ordered AgAl0.5Ga0.5Te2 [I-4, #82] by PET-MAD-S 1.6+D3(BJ) (machine-learned potential) -> volume 30 Å³ per atom
Zr3NbMg2C2 [P-6m2] by r²SCAN+SOC -> volume 18 Å³ per atom
Zr2TaMn3 [P4/mmm, #123], under uniaxial strain of +1.6% in the [001] direction by DFT-PBEsol -> volume 15 Å³ per atom
NiZn2O4 [Imma, #74], under biaxial strain of -0.75% in the (010) plane by SevenNet-0 (machine-learned potential) -> volume 10 Å³ per atom
C23H6F10O2S2 [P-1], at 1 GPa by rVV10 -> volume 11 Å³ per atom [measured: C23H6F10O2S2 (P-1) at ambient pressure: volume = 12.06 Å³/atom (293 K, diffraction)]
Hf8Ru3Pd [P4/mmm, #123] by DFT-PBEsol -> volume 18 Å³ per atom
LiH3N3C3O3Cl [R3m, #160] by MACE-MPA-0 (machine-learned potential) -> volume 12 Å³ per atom [measured: volume = 11.57 Å³/atom (298 K, diffraction)]
ordered CoPSe0.75S0.25 [R3, #146] by PET-OMAD-S (machine-learned potential) -> volume 14 Å³ per atom
IrRe3 [Pm-3m] by DFT-HSE06 -> volume 14 Å³ per atom
NaBaCdSb [P4/nmm, #129] by DFT-r2SCAN -> volume 33 Å³ per atom
K2NaYb3S6 [C2/m, #12] by HSE12 -> volume 25 Å³ per atom
Ca4HgSn2 [R-3m, #166] by DFT (LDA) -> volume 29 Å³ per atom
In3BP4 [Amm2] by MACE-MPA-0 (machine-learned potential) -> volume 23 Å³ per atom
Mg7Zn [P-6m2] by SevenNet-0 (machine-learned potential) -> volume 22 Å³ per atom
Ru2CoAl4 [P4/mmm, #123] by MACE-MPA-0 (machine-learned potential) -> volume 14 Å³ per atom
WAlO4 [C2/m] by PET-MAD-S 1.6+D3(BJ) (machine-learned potential) -> volume 10 Å³ per atom [measured: volume = 9.78 Å³/atom (diffraction)]
Ga4AlP5 [I-4m2], at 4.5 GPa by DFT-r2SCAN -> volume 19 Å³ per atom
Rh3ReAs4 [Pm, #6], under biaxial strain of -2% in the (001) plane by DFT-HSE06 -> volume 15 Å³ per atom
Sc6Bi2SbS3 [C2/m, #12] by DFT-PBEsol -> volume 21 Å³ per atom
Ti3TaZn2C2 [P3m1, #156] by DFT-r2SCAN -> volume 14 Å³ per atom
33R-carborundum, 8 GPa by PET-OMAD-S (machine-learned potential) -> volume 10 Å³ per atom [measured: SiC (P3m1) at ambient pressure: volume = 10.35 Å³/atom (diffraction)]
Ir2NiCuAl2 [P4mm, #99] by DFT-PBEsol -> volume 13 Å³ per atom
CoNiCu4Al4 [Cm, #8], under uniaxial strain of +1% in the [001] direction by DFT-PBEsol -> volume 13 Å³ per atom
Ba2Zn2PBiO [Cm] by DFT-PBEsol -> volume 24 Å³ per atom